Computed values

trigonal Al2 Br3 P3 Si2 (P31m, #157) by r²SCAN (remark: doubtful) -> mean electron effective mass 1.14 m_e
CuInS2 (Pna21) by r2SCAN+D3(BJ) -> mean electron effective mass 0.09 m_e; vs lab value: CuInS2 (I-42d): electron mass 0.16 m_e
Li2SiTeSe2 (Cmc21) by WC -> mean electron effective mass 0.51 m_e
monoclinic Cs2 F4 O2 Te1 (C2/m, #12) by r²SCAN -> mean electron effective mass 0.85 m_e
monoclinic Ge4 Hf4 Ni1 Pd1 Pt2 (Cm, #8) by PBEsol (remark: doubtful) -> mean electron effective mass 1.01 m_e
monoclinic Bi3 Sb1 Se6 (P21/m, #11) by r²SCAN -> mean electron effective mass 0.21 m_e
Ge2SnF8 (C2/m) by HSE06 -> mean electron effective mass 1.19 m_e
monoclinic As1 Cd1 Cs2 H1 (P21/m, #11) by r²SCAN -> mean electron effective mass 0.39 m_e
tetragonal Cd1 Ga1 Hg1 Li1 Te4 (I-4, #82) by PBEsol+D3(BJ) -> mean electron effective mass 0.10 m_e
monoclinic Ag2 Ge1 Mg1 Se4 (C2, #5) by LDA -> mean electron effective mass 0.07 m_e
rhombohedral Bi3 Na3 S8 Zr1 (R-3m, #166) by r²SCAN -> mean electron effective mass 0.44 m_e
orthorhombic Al1 Cs2 F2 H3 (Amm2, #38) by MGGAC -> mean electron effective mass 0.73 m_e
tetragonal Ge1 O8 Si1 Zr2 (I-4m2, #119) by mBJ (remark: doubtful) -> mean electron effective mass 3.56 m_e
Sr2HfS4 (Pbam) by PBEsol -> mean electron effective mass 0.52 m_e
monoclinic Hg1 Mg1 Se2 Te2 Zn2 (C2, #5) by PBEsol -> mean electron effective mass 0.08 m_e
monoclinic Hf1 S2 Se4 Zr2 (Cm, #8) by HSE12s (remark: doubtful) -> mean electron effective mass 0.56 m_e